Computed values

When TiCaO3 in I4/m, #87 is calculated with PBEsol, the average volume per atom is 14 Å^3/atom. In the lab, TiCaO3 (Pnma) shows a volume of 11.17 Å³/atom (298 K, diffraction). We ran r²SCAN on Ba2IrCuAl4 in Amm2 (-2.4% biaxial strain in the (100) plane) and found that its computed band gap is 0.0 eV. We ran LDA on CoZnAl2 in Cmcm (remark: doubtful: it includes the strain energy of another functional's geometry) and found that its formation enthalpy is -0.3 eV atom⁻¹. We ran PBEsol+DMFT on FeCoB2 in P21/m (P21/m order with 40% unlike pairs) and found that its max. long-lived d moment (PM state) is 0.521 Bohr magnetons, its largest instantaneous d-shell magnetic moment is 1.739 Bohr magnetons and its m*/m_band is 1.766. When TaPCl in Cm, #8 is calculated with r²SCAN (remark: doubtful: it includes the strain energy of another functional's geometry), the formation enthalpy is -0.7 eV atom⁻¹. When Ba3SrTa2O9 in P63/m (+1.6% biaxial strain in the (0001) plane) is calculated with HSE06, the computed band gap is 5.6 eV. We ran SevenNet-0 (machine-learned potential) on CV2 in P-3m1 and found that its c44 is 78.34 GPa, its Poisson's ratio νH in the Hill approximation is 0.340, its aggregate compressional wave velocity VP is 7.394 km s⁻¹, its S-wave velocity of the polycrystalline material is 3.641 km s⁻¹ and its Debye temperature from elastic wave velocities is 547.4 K. In the lab, VC0.5 (alloy, orthorhombic, Pbcn) shows a Debye temperature of 490 K (calorimetric). We ran AM05 on VTaNa2S4 in P-6, #174 and found that its computed band gap is 0.4 eV. When VW4B6 in Cmmm, #65 is calculated with r²SCAN, the density ρ is 13.25 g/cc, the mean NN distance is 2.024 Å, the cell length a is 3.063 Å, the b is 22.25 Å, the length of lattice vector c is 3.131 Å and the ⟨dNN⟩ (W site, 7-fold coordination) is 2.343 Å. We ran HSE06 on ordered ZrPtSn0.25Ge0.25Si0.5 in Pm, #6 (ε_[001] = +1.2%, uniaxial) and found that its computed smallest valence-to-conduction band gap at the same k-point is 1.498 eV, its directional harmonic mean hole mass ⟨1/mh*⟩⁻¹ is 0.408 m0, its ΔE vs. the undeformed cell is 1.736 meV atom⁻¹ and its uniaxial stress (tension positive) is 2.356 GPa. When ordered Ga0.875Al0.125N in Cm, #8 (P = 6 GPa) is calculated with r²SCAN, the directional harmonic mean hole mass ⟨1/mh*⟩⁻¹ is 0.589 m0. When NiFe in Pm-3m is calculated with PBEsol+DMFT, the computed band gap is 0.0 eV. We ran PBEsol on CaBa2Te3 in P-3m1, #164 and found that its K0 is 35 GPa. When Fe4PtZr5 in P4/mmm, #123 (opposite spins on successive (100) layers) is calculated with PBEsol, the net magnetization is 0.0 Bohr magnetons per atom. We ran PBEsol on In2Ga2Se3S in Fmm2 and found that its average volume per atom is 24 Å^3/atom. When SnVTi2 in Cmcm, #63 (using the Ti2NbSn cell parameters) is calculated with r²SCAN, the mean NN distance is 2.727 Å and the ⟨dNN⟩ (V site, 14-fold coordination) is 3.028 Å. We ran r²SCAN on rock-salt LaS in Fm-3m, #225 (using the ThS cell parameters) and found that its near-Fermi-level density of states (DOS, window half-width ≈ 0.2 eV) is 0.503 states/eV per atom, its Hill-averaged shear modulus GH is 48.34 GPa, its E_VRH is 128.0 GPa, its c11 is 292.0 GPa, its c12 is 35.65 GPa and its c44 is 21.64 GPa. When bcc Ar (P = 2 GPa) is calculated with HSE06+D3, the average volume per atom is 31 Å^3/atom. We ran r²SCAN on BaBi2Ta2O9 in I4/mmm and found that its cell length a is 3.941 Å, its length of lattice vector c is 24.80 Å, its density ρ is 9.151 g/cc and its mean NN distance is 2.117 Å. In the lab, BaBi2Ta2O9 (I4/mmm) shows a = 3.954, c = 25.487 Å (layered perovskite, powder X-ray diffraction). When NiTe2O6F2 in P-3, #147 is calculated with N12, the computed band gap is 0.4 eV. We ran PBEsol on Ga2Ti5 in C2/m, #12 and found that its average volume per atom is 16 Å^3/atom. When Ni2CoTiGe2 in P4mm, #99 (using the TiPdNi2Ge2 cell parameters) is calculated with r²SCAN, the K0 is 130 GPa. We ran mBEEF on NiRh4Sr2Sb3 in P-4m2, #115 and found that its near-Fermi-level density of states (DOS, window half-width ≈ 0.2 eV) is 0.639 states/eV per atom, its spin polarization near the Fermi level is -8.09 % and its maximum site-projected spin moment is 0.768 Bohr magnetons. We ran PBEsol on Ta3W2C5 in R-3m, #166 and found that its formation enthalpy is -0.3 eV atom⁻¹. We ran rigid-ion Morse (force field) on BaSrSc4O8 in P-31m (remark: without LO-TO splitting) and found that its top zone-centre optical mode is 920 cm⁻¹. When Ir3Ru3V2 in R-3m, #166 is calculated with HSE12s (remark: doubtful: the k-mesh, or the interpolation on it, may be too coarse), the near-Fermi-level density of states (DOS, window half-width ≈ 0.2 eV) is 0.675 states/eV per atom. When Sn8Co in P-62m, #189 is calculated with r²SCAN (remark: doubtful), the near-Fermi-level density of states (DOS, window half-width ≈ 0.2 eV) is 0.500 states/eV per atom. When IrKS2 in R-3m, #166 is calculated with evGW@r2SCAN, the computed band gap is 2.3 eV. When Pu2O2S in P-3m1, #164 is calculated with PBEsol (remark: without LO-TO splitting), the top zone-centre optical mode is 401 cm⁻¹. When Ti3NbAl2 in P4/mmm is calculated with LDA, the near-Fermi-level density of states (DOS, window half-width ≈ 0.2 eV) is 0.804 states/eV per atom. When CoSbSe4 in C2/m is calculated with rVV10, the average volume per atom is 23 Å^3/atom. When WCl3Br in C2/m, #12 (P = 1 GPa) is calculated with MACE-MPA-0+D3(BJ) (machine-learned potential), the average volume per atom is 23 Å^3/atom.